Calculations on a neutral Se-on-Pt antisite in SnPtS2Se2 (P3m1) (24-atom cell) with HSE06@PBE (remark: doubtful: the step to a band edge, which was taken from another method's bands, may not hold here) yield a calculated widest gap near the Fermi level of 0.649 eV and a calculated gap between filled and empty levels of 0.649 eV.
With GFN1-xTB (tight binding), we obtain for B on a lattice site (site 2 of 4) in Si (P-1, triclinic) (substitution level 1/32) a calculated widest gap near the Fermi level of 0.319 eV and a calculated gap between filled and empty levels of 0.000 eV. Experimentally, undoped Si (Fd-3m) has a band gap of 1.1 eV (bulk).
Calculations on a sheet of BP with optB86b-vdW yield a calculated widest gap near the Fermi level of 0.938 eV and a calculated gap between filled and empty levels of 0.938 eV.
With PBEsol, we obtain for SiSSe (P1, triclinic) a calculated widest gap near the Fermi level of 2.505 eV and a calculated gap between filled and empty levels of 2.505 eV.
With HSE06, we obtain for a neutral Si interstitial in beta-Si3N4 (P63/m) (28-atom cell) a calculated widest gap near the Fermi level of 2.084 eV and a calculated gap between filled and empty levels of 1.908 eV. In experiments on undoped Si3N4 (amorphous), the band gap is 5.0 eV (approximate value).
Calculations on GeSi5 (P2/m) with r2SCAN yield a calculated widest gap near the Fermi level of 0.743 eV and a calculated gap between filled and empty levels of 0.743 eV.
Calculations on a neutral V vacancy in beta-Mn2V2O7 (C2/m) (33-atom cell) with r2SCAN (remark: not the ground state) yield a calculated widest gap near the Fermi level of 0.980 eV and a calculated gap between filled and empty levels of 0.980 eV. Measurements on undoped Mn2V2O7 (beta, monoclinic thortveitite-like, C2/m) find a band gap of 1.75 eV (powder, UV-vis diffuse reflectance).
With HSE06, we obtain for Te substituting for Se in CsMo3Se3 (P63/m) (1 in 12) a calculated widest gap near the Fermi level of 0.304 eV and a calculated gap between filled and empty levels of 0.304 eV.